Calculated properties

Q: What does evGW0 give for BaLa2In2Se7 [Pbam] (on the r2SCAN+rVV10 structure)?
A: The calculated band gap is 2.02 eV.

Task: estimate the r²SCAN+rVV10 result for Y₃Ga₅O₁₂ garnet.
Answer: cohesive energy 6.00 eV per atom

Q: What does HSE06 give for cubic TlMnCl₃?
A: The calculated band gap is 5.03 eV.

Task: estimate the B3LYP result for hexagonal InGaO₃ [P6₃/mmc].
Answer: volume 11.8 Å³/atom
Measurements on it find a volume of 11.42 Å³/atom (diffraction).